Simulation summary

| compound | symmetry | case | functional | remark | calculated bandgap energy [eV] | measured |
|---|---|---|---|---|---|---|
| TaIrGe | F-43m | - | HISS | - | 1.93 | band gap = 1.64 eV (cubic half-Heusler (LiAlSi-type), ceramic, 300 K, UV-vis diffuse reflectance) |
| AuCu4Gd | F-43m | - | HSE06 | doubtful | 0.00 | - |
| BaO6RhSb | P-31c | in the unit cell of BaRhBiO6 | PBEsol+DMFT | - | 0.00 | - |
| In5AlP5Sb | P3m1 | - | PBEsol+D3(BJ) | - | 0.00 | - |
| Ag3Pt6Ru | P3m1 | in the unit cell of RuCo6Ag3 | HSE06 | - | 0.00 | - |
| Si2H2Cl4 | P21/c | at 3 GPa | r²SCAN+D3(BJ) | - | 4.76 | - |
| Ge3Si5 | Pmm2 | - | vdW-DF3-opt1 | - | 0.32 | - |
| InIr4TlU4 | P4/m | - | HSE06 | - | 0.00 | - |
| MgAuSb | P63mc | - | LDA | - | 0.00 | - |
| BrNiO3Sr2 | P4/nmm | in the unit cell of Sr2NiO3Cl | HSE06 | - | 0.00 | - |
| Hg5MgTe6 | R32 | - | PBEsol | - | 0.00 | - |
| NbTe3 | Cmcm | - | HSE06 | - | 0.00 | - |